DFT results

crystal & space group & theory & remark & result & observed \\
\hline
tetragonal CsAg$_{2}$Sb$_{2}$ & I4/mmm & DFT-r2SCAN & - & formation energy -0.21 eV per atom & - \\
rhombohedral CaLaP & R3m & r2SCAN+rVV10 & - & V/N 33.6 Å³/atom & - \\
orthorhombic LiBeBN$_{2}$ & Pmm2 & DFT-r2SCAN & - & volumetric mass density 2.07 g/cm³; decomposition energy (negative if stable) 60 meV atom⁻¹; E$_{coh}$ per atom 5.33 eV per atom & - \\
tetragonal Cs$_{4}$Te$_{2}$Cl$_{3}$ & I4/mmm & r2SCAN+rVV10 & - & lowest zone-center optical phonon frequency 20 cm^-1; highest Γ-point phonon frequency without LO–TO splitting 161 cm^-1 & - \\
rhombohedral Ti$_{2}$CuBe$_{16}$ & R3m & DFT-r2SCAN & - & magnetic moment 0.00 μB/atom & - \\
orthorhombic Sr$_{4}$In$_{2}$N & Cmmm & DFT-r2SCAN & - & magnetic moment 0.00 μB/atom & - \\
La2TaON3 & I4mm & DFT-r2SCAN & without LO-TO splitting & highest Γ-point phonon frequency 694 cm^-1 & - \\
tetragonal Pd$_{3}$BeH & P4/mmm & DFT-r2SCAN & - & formation energy -0.34 eV per atom & - \\
orthorhombic RbKPdTe$_{2}$ & Imm2 & r2SCAN+rVV10 & - & total (electronic + ionic) dielectric constant 10.0 & - \\
rhombohedral Pb$_{2}$PoTe & R$\bar{3}$m & r2SCAN, of the electrons alone, at long wavelengths & - & birefringence δ 0.025; index of refraction (n) 5.322 & - \\
rhombohedral LiLuO$_{2}$ & R$\bar{3}$m & r2SCAN, of the electrons alone & - & index of refraction (n) 1.921; birefringence δ 0.206 & - \\
triclinic Li$_{3}$BiBrCl$_{5}$ & P1 & DFT-PBEsol & - & maximum e$_{33}$ over all orientations 0.65 C/m2; maximum d$_{33}$ over all orientations 27.7 pC/N; largest longitudinal piezoelectric voltage constant (g$_{33}$,max) 192.2 mV m/N; highest shear piezoelectric constant d of any crystal cut 37.6 pC/N; hydrostatic piezoelectric charge coefficient 16.4 pC/N; maximum thickness-extensional electromechanical coupling coefficient k_t² 8.7 % & - \\
rhombohedral YI$_{3}$ & R$\bar{3}$ & DFT-HSE06 & - & calculated band-gap energy 3.79 eV & - \\
rutile-type ZrO$_{2}$ & P4$_{2}$/mnm & Slack's formula on r2SCAN's elastic constants & - & κ$_{L}$ (Slack, 300 K) 20.7 W m-1 K-1 & ZrO2 (fluorite, Fm-3m): thermal conductivity = 2.1 W/(m K) \\
tetragonal LaRu$_{2}$GeAs & I4mm & phonons alone in r2SCAN, at 300 K & - & electron mean free path λ at 300 K (r2SCAN) 6.8 nm & - \\
cubic ordered SrBr$_{0.5}$Cl$_{1.5}$ & Pn$\bar{3}$m & r2SCAN+rVV10 & - & frequency of the lowest-lying optical mode 49 cm^-1; maximum vibrational wavenumber 217 cm^-1 & - \\
hexagonal PbS & P6$_{3}$/mmc & DFT-r2SCAN & - & V/N 27.0 Å³/atom & PbS (Fm-3m): volume = 26.15 Å³/atom (diffraction) \\
hexagonal Os$_{2}$B$_{3}$ & P6$_{3}$/mmc & r2SCAN+rVV10 & - & hyperbolic window width ΔE 0.00 eV; chroma C* 6; CIELAB L* 68; a* value 1; b* -6; lowest plasma energy ħω_p over all polarisations 3.73 eV & - \\
tetragonal Co$_{3}$MnO$_{4}$ & I4/mmm & r2SCAN+U, harmonic & - & lowest optical phonon frequency at Γ from r2SCAN+U (negative if imaginary) 149 cm^-1; r2SCAN+U wavenumber of the highest optical mode at Γ excluding the non-analytical term 456 cm^-1; lowest phonon frequency at cell-doubling wave vectors (r2SCAN+U, negative if imaginary) 113 cm^-1; r2SCAN+U most negative phonon frequency (0 if no imaginary modes) 0 cm^-1; maximum phonon frequency (r2SCAN+U) 543 cm^-1; mean phonon wavenumber at the r²SCAN+U level 286 cm^-1 & - \\
tetragonal ordered Sn$_{0.5}$Si$_{0.5}$O$_{2}$ & I4$_{1}$/a & DFT-r2SCAN & - & formation energy -2.26 eV per atom & - \\
tetragonal NdPt$_{2}$B$_{2}$C & I4/mmm & r2SCAN+rVV10 & - & volumetric mass density 11.98 g/cm³; decomposition energy (negative if stable) 7 meV atom⁻¹; density of states at the Fermi energy 0.35 per eV per atom & - \\
cubic NaAlO$_{2}$ & Fd$\bar{3}$m & DFT-r2SCAN & - & ion-clamped dielectric constant 2.41; lowest zone-center optical phonon frequency -231 cm^-1; max. Gamma-point phonon frequency (incl. LO/TO splitting) 1054 cm^-1 & - \\
LaIr3Ga2 & Cmmm & DFT-r2SCAN & - & volumetric mass density 13.33 g/cm³; decomposition energy (negative if stable) 199 meV atom⁻¹; E$_{coh}$ per atom 5.71 eV per atom; density of states at the Fermi energy 0.55 per eV per atom & - \\
rhombohedral SnF$_{3}$ & R$\bar{3}$ & DFT-r2SCAN & - & V/N 17.0 Å³/atom & - \\
NaBaAu2Sb2 & P-3m1 & DFT-PBEsol & - & formation energy -0.60 eV per atom & - \\
triclinic Si$_{10}$O$_{19}$ & P1 & DFT-r2SCAN & or more & heaviest principal electron mass 50 mₑ; largest principal effective mass of holes 50 mₑ & - \\
rocksalt YTe & - & DFT-r2SCAN & - & magnetic moment 0.00 μB/atom & - \\
monoclinic GeOsS & P2/m & DFT-r2SCAN & - & V/N 16.9 Å³/atom & - \\
hexagonal ZrTaB$_{4}$ & P6/mmm & DFT-r2SCAN & - & formation energy -0.89 eV per atom & - \\
tetragonal MgPt$_{4}$AlSi & P4/mmm & DFT-PBEsol & - & V/N 14.9 Å³/atom & - \\
rhombohedral K$_{2}$Ti(BO$_{3}$)$_{2}$ & R$\bar{3}$m & DD-r2SCANH & - & DD-r2SCANH minimum direct gap minus fundamental gap 0.00 eV & - \\
BiBr3 & R-3 & r2SCAN+D4 & - & V/N 36.0 Å³/atom & BiBr3 (C2/m): volume = 36.37 Å³/atom (diffraction) \\